compound  symmetry  system  method  volume [Å³/atom]  experiment
Ba2PbCoO6  Fm-3m  -  r2SCAN+U  14  -
Ba₃PtCd₅  C2  -  r2SCAN  31  -
Heusler YPd₂Pb  Fm3̄m  -  PBE  21  volume 19.46 Å³/atom (diffraction)
ScPtSi  P6̄2m  -  r2SCAN  17  -
KSn₂Cl₅  I4/mcm  -  r2SCAN  28  -
LiEuAlO₃  Cc  -  r2SCAN  13  -
TcIrGa4  F222  -  r2SCAN  14  -
Hg₃IBr₅  Cc  -  r2SCAN+rVV10  33  -
Ca₃MoO₆  P2₁/c  -  r2SCAN  13  -
Co₉Ga₈Ge₂  R3̄m  -  r2SCAN  12  -
Na₉Sm₆NbO₁₆  P2/m  -  HSE06  14  -
Cs₂CaTa₂O₇  Fmm2  -  r2SCAN  16  -
TbRhSn  P-62m  -  PBE  21  -
CrFe  P4/mmm  -  PBE  11  -
CsNbCl₆  R3̄  -  PBE  36  -
CsAl(SO₄)₂  P3̄m1  -  r2SCAN  15  -
anti-Ruddlesden-Popper Ba₄Sb₂O  -  -  r2SCAN  36  volume 33.55 Å³/atom (diffraction)
Tb2Ir2CuZn  C2/m  -  r2SCAN  17  -
Sc₃AsS₃  Pc  -  r2SCAN  21  -
CuHgSeBr  Pmma  -  HSE06+D3  25  volume 25.45 Å³/atom (diffraction)
HfTaCo₂  Fm3̄m  no spin  r2SCAN  15  -
LiBPO4F  P21  -  r2SCAN  11  -
GaBS₃  P6₁  -  HSEsol  17  -
SnF4  I4/mmm  -  optB86b-vdW  13  volume 13.01 Å³/atom (diffraction)